Computed values

We ran HSE12 on Al4BAs3P2 in R3m and found that its computed smallest direct gap is 1.566 eV.
Experimentally, MgWO4 (P2/c) has a band gap of 4.95 eV (77 K, excitation threshold of thermally stimulated luminescence). We ran evGW0@r2SCAN on magnesium wolframate (MgWO4) in C2/c and found that its computed smallest direct gap is 6.347 eV.